r2SCAN+rVV10 gives Mo2TeS3 (space group P3m1) a cell volume per atom of 19.7 A^3/atom. r2SCAN predicts that Nb2MoRu (space group #225) has a crystallographic density Dx of 9.82 g/cm3, an E_compound − E_competing phases of -31 meV per atom, a cohesive energy of 6.48 eV/atom and a density of states at the Fermi level of 0.43 per eV per atom. r2SCAN predicts that rhombohedral Ba2BiTaO6 (treated as non-magnetic) has a cell volume per atom of 15.8 A^3/atom. r2SCAN predicts that Hf2NiAl8 (space group #123) has a net spin moment of 0.00 Bohr magnetons per atom. r2SCAN gives ErMoB4 (space group #55) a cell volume per atom of 10.4 A^3/atom. r2SCAN predicts that Pr5Fe2B6 (space group R-3m) has a formation energy from the elements of -0.32 eV/atom. r2SCAN+DMFT at 600 K with a fixed double counting, paramagnetic gives Mn7Fe (space group Fm-3m) a gap in the paramagnetic DMFT spectral function of 0.0 eV, a largest instantaneous local magnetic moment along one axis from DMFT of 3.09 μB and a long-time local moment from DMFT of 2.58 μB. r2SCAN gives LaPdSn2 (space group #63) a cell volume per atom of 25.4 A^3/atom. r2SCAN predicts that LaMnSi (space group #129) (treated as non-magnetic) has a shear modulus μ of 27.6 GPa and a modulus of elasticity in tension of 72.9 GPa. r2SCAN predicts that Pd2Au5 (space group #15) has a net spin moment of 0.00 Bohr magnetons per atom. Experimentally, CuInS2 (I-42d) has a formation enthalpy of -222 kJ/mol (give or take 0.034, from 902 to 1,110 K, by Knudsen-cell mass spectrometry). HSE06 predicts that chalcopyrite CuInS2 (space group I-42d) has a formation energy from the elements of -0.64 eV/atom. derived from VASP (r2SCAN) and from the RPA on formation and cohesion (on r2SCAN's orbitals) predicts that Sc2CuS (space group #63) has a formation energy difference (RPA − DFT) of 0.046 eV/atom. r2SCAN gives the (10-12) Zr5Sn3 surface (space group #193) a surface energy σ of 1.56 J/m². r2SCAN predicts that the (10-1) surface of BeAlH5 (space group P21) has a surface energy σ of 0.36 J/m². r2SCAN gives CoZnGa (space group #47) a cell volume per atom of 14.7 A^3/atom. r2SCAN+DMFT at 600 K with a fixed double counting, paramagnetic gives Co3Al2B2 (space group #65) a gap in the paramagnetic DMFT spectral function of 0.0 eV, an effective mass enhancement from dynamical mean-field theory of 1.35, a linear specific-heat coefficient γ (DMFT, per f.u.) of 13.2 mJ/(mol K²), a DMFT instantaneous local magnetic moment of 1.36 μB and a long-time local moment from DMFT of 0.20 μB.